Calculated properties

* monoclinic W2Y5S12 (space group No. 12): DFT (r2SCAN) calculated VBM–CBM gap 0.00 eV
* rhombohedral CdS (cadmium sulphide) (space group No. 160), (11-20) slab, 4.1 Å film: GAM electron affinity (EA) 3.72 eV; vs experiment: CdS (P63mc): electron affinity 4.5 eV (approximate value)
* Sn2HgSeTe2 (space group C2): DFT (r2SCAN) density of states N(E) averaged over approximately EF ± 0.4 eV 0.367 states/eV per atom
* rhombohedral Zn2RbBO3Br2 (space group No. 155), Ga on the Zn site (Ga_Zn), 1 in 8: hybrid DFT (HSE06) calculated largest energy gap near the Fermi level 2.997 eV, calculated gap between the highest occupied and lowest unoccupied levels 1.323 eV, total spin magnetic moment of the cell 1 Bohr magnetons; vs experiment: undoped Zn2RbBO3Br2 (R32): optical gap 5.79 eV (UV absorption edge)
* Au6Ca2Sb, (10-10) slab, about 11 Å thick (on the ordered crystal's own axes), with Ag for the outermost Au: hybrid DFT (HSE06) density of states N(E) averaged over approximately EF ± 0.2 eV 0.353 states/eV per atom
* SrPd2In (space group P63/mmc), (11-20) surface, 9.2 Å film: DFT (r2SCAN) E_surf 0.93 J/m2
* tetragonal Ag2La5Sb (space group No. 140): hybrid DFT (HSE06) density of states N(E) averaged over approximately EF ± 0.4 eV 0.955 states/eV per atom
* hexagonal MoTaSi (space group No. 189), Re on the Mo site (Re_Mo), 1 in 9: hybrid DFT (HSE06) (remark: doubtful: it includes the strain energy of another functional's geometry) substitution energy E_sub -0.44 eV
* monoclinic In2BaO4 (space group No. 11), Tl on the In site (Tl_In) (site 1 of 2), 1 in 8: DFT-PBEsol calculated largest energy gap near the Fermi level 1.863 eV, calculated gap between the highest occupied and lowest unoccupied levels 1.863 eV; vs experiment: undoped In2BaO4 (monoclinic, P21/c): band gap 2.8 eV (powder, diffuse reflectance)
* Sc2TaC2 (space group C2/c): HSEsol calculated VBM–CBM gap 0.00 eV
* orthorhombic CuFe2Sc5 (space group No. 69), neutral Sc vacancy (V_Sc) (5-fold site), 32-atom cell, from the pure elements: vdW-DF-C09 (remark: doubtful: it includes the strain energy of another functional's geometry) formation enthalpy 2.95 eV
* tetragonal AlCo2Zr2 (space group No. 127): PBEsol+DMFT largest persistent d-electron local moment in the paramagnet 0.205 Bohr magnetons, max. d-shell μ_inst 1.428 Bohr magnetons
* (11-20) trigonal AgYS2 surface (space group No. 156), 8.0 Å film: hybrid DFT (HSE06) ionization potential (IP) 5.82 eV
* cubic Se (selenium) (space group No. 221): mTASK density of states N(E) averaged over approximately EF ± 0.4 eV 0.451 states/eV per atom
* Ni3Ge2 (space group P2/c): optB88-vdW density of states N(E) averaged over approximately EF ± 0.4 eV 0.495 states/eV per atom
* triclinic CrSr2BaF8 (space group No. 2), neutral Ba-on-Sr antisite (Ba_Sr), 36-atom cell: HISS calculated largest energy gap near the Fermi level 5.783 eV, calculated gap between the highest occupied and lowest unoccupied levels 5.783 eV, total spin magnetic moment of the cell 12 Bohr magnetons, maximum site-projected spin moment 3.313 Bohr magnetons
* tetragonal CuCaAsF (space group No. 129): DFT-PBEsol density of states N(E) averaged over approximately EF ± 0.4 eV 0.386 states/eV per atom
* monoclinic SnAg2STe2 (space group No. 8), Bi on the Te site (Bi_Te), 1 in 12: DFT-PBEsol substitution energy E_sub 0.97 eV
* (010) orthorhombic VCuRb2S4 surface (space group No. 70), 13.2 Å film: HSE12s calculated smallest direct gap 2.112 eV
* TaMo2ReSe8 (space group Pmm2), Sb substituting for Mo (site 2 of 2), 1 in 4: PBEsol+DMFT largest persistent d-electron local moment in the paramagnet 0.185 Bohr magnetons, max. d-shell μ_inst 1.780 Bohr magnetons
* cubic Po2SO3 (space group No. 224): DFT (r2SCAN) electron band mass 0.15 m_e
* orthorhombic SnInI3 (space group No. 63): DD-r2SCANH calculated largest energy gap near the Fermi level 2.625 eV, calculated gap between the highest occupied and lowest unoccupied levels 2.625 eV
* hexagonal Pt3Ru3MoTa (space group No. 187), Cu on the Pt site (Cu_Pt), 1 in 9: PET-OMat-S (machine-learned potential) substitution energy E_sub 0.96 eV
* kesterite ZnCu2GeTe4, Re on the Cu site (Re_Cu) (site 2 of 2), 1 in 8: DFT-PBEsol substitution energy E_sub 3.09 eV